Task: estimate the PBEsol result for YScInN3 (Imm2).
Answer: ε(0) 52.8

Q: What does MACE-MPA-0 (machine-learned potential) give for YNbN2S (P-6m2) (-0.5% [0001] uniaxial strain)?
A: The lowest optical phonon frequency at Γ (imaginary shown as negative) is 58.97 cm-1.

Q: What does GLLB-SC give for PbZnSe2 (P3m1)?
A: The m_h* (harmonic average over directions) is 0.491 m_e.

Q: What does PBEsol give for Ag2PbHfS4 (C2/m) (remark: doubtful)?
A: The effective mass of electrons is 0.38 m_e.

Task: estimate the MACE-MPA-0 (machine-learned potential) result for CoAg (R-3m).
Answer: atomic volume 14.6 Å³/atom

Task: estimate the PBE+D3(BJ) result for Ba2InSbO6 (P4/mmm).
Answer: enthalpy of formation -2.14 eV/atom

Task: estimate the r2SCAN result for rock-salt tantalum carbide (Fm-3m).
Answer: atomic volume 11.1 Å³/atom
Experiment gives it a volume of 11.04 Å³/atom (diffraction).

Q: What does PET-MAD-S 1.6 (machine-learned potential) give for Ag2Se (silver selenide) (P2_12_12_1) ((001) plane strained biaxially by -0.75%)?
A: The atomic volume is 20.0 Å³/atom.
When unstrained Ag2Se (P212121) is measured, the volume is 19.80 Å³/atom (diffraction).

Q: What does LDA give for a nanosheet of Al4TeSeS2?
A: The computed min. direct gap is 1.296 eV.

Task: estimate the rVV10 result for WMoTeSe3 (P1) (remark: doubtful: it relaxed to a cell whose proportions differ from the given one's by over 8%).
Answer: m_h* (harmonic average over directions) 1.084 m_e

Q: What does PBE give for ordered Hg0.5Zn0.5Te (P3m1)?
A: The D_calc is 6.532 g/cm^3, the average nearest-neighbor distance is 2.737 Å, the lattice constant a is 4.525 Å, the unit cell dimension c is 7.471 Å and the mean bond length between the Te site and its 4 nearest neighbours is 2.784 Å.

Task: estimate the PBEsol result for CdMnTe2 (Cm) (+1.5% biaxial strain in the (001) plane).
Answer: atomic volume 32.2 Å³/atom